First-principles data

formula & symmetry & case & theory & remark & ΔE_f [eV per atom] & experiment \\
\hline
Mo2Hf2CN & Cmmm & - & PW91 & doubtful: it includes the strain energy of another functional's geometry & -0.67 & - \\
NiFe2MoO6 & R3 & - & PBE+U & - & -1.64 & - \\
Zn2Sn3O5 & R-3m & - & PBEsol & - & -0.97 & - \\
MgSnO3 & P4mm & - & MACE-MPA-0+D3(BJ) (machine-learned potential) & - & -1.95 & - \\
ordered BiAl0.5Ga0.5O3 & R3 & - & PBE & doubtful: it includes the strain energy of another functional's geometry & -1.73 & - \\
Al3BiO6 & R3 & - & LAK & doubtful: it includes the strain energy of another functional's geometry & -2.66 & - \\
Hf3Si3N8 & R-3m & - & MACE-MPA-0 (machine-learned potential) & - & -1.12 & - \\
In2GaAlSb4 & P3m1 & - & r2SCAN & doubtful: it includes the strain energy of another functional's geometry & -0.21 & - \\
SnNiCu2 & Amm2 & - & PET-OMat-S (machine-learned potential) & - & -0.06 & SnNiCu2 (alloy, Fm-3m): formation enthalpy -56.39 kJ/mol (298 K, tin solution drop calorimetry) \\
PbHgSSe & P3m1 & - & PET-OMAD-S (machine-learned potential) & - & -0.25 & - \\
AlAgCu & Pmmm & - & PET-OMat-S (machine-learned potential) & - & 0.23 & - \\
NiMn3LuB & P6/mmm & - & PBE & - & -0.19 & - \\
ordered Hg0.5Zn0.5S & R-3m & - & LDA & - & -0.39 & - \\
Ni3IrSi4 & Pm & - & PBE & - & -0.54 & - \\
Au2Se3 & Fdd2 & - & PBEsol & - & 0.01 & - \\
ZnPd3O4 & Pm-3n & - & LDA & doubtful: it includes the strain energy of another functional's geometry & -0.87 & - \\
TiSiO4 & Pmma & - & PBE & - & -2.91 & - \\
ordered CdS0.5Te0.5 & P3m1 & P3m1 ordered phase, 38% dissimilar pairs & PBE & doubtful: it includes the strain energy of another functional's geometry & -0.49 & - \\
Au5Sr & P6/mmm & - & SCAN & - & -0.53 & - \\
PbSnGe2 & P-4m2 & - & MACE-MPA-0 (machine-learned potential) & - & 0.14 & - \\
RuMn & Pm-3m & - & PET-OMat-S (machine-learned potential) & - & 0.00 & - \\
MoNaO3 & R-3c & initial structure: R3c & PBEsol & - & -2.14 & - \\
NiCoFe & P3m1 & - & PBEsol & - & 0.04 & - \\
Ge2SbGaSe5 & P3m1 & - & PET-MAD-S 1.6 (machine-learned potential) & doubtful: it includes the strain energy of another functional's geometry & -0.27 & - \\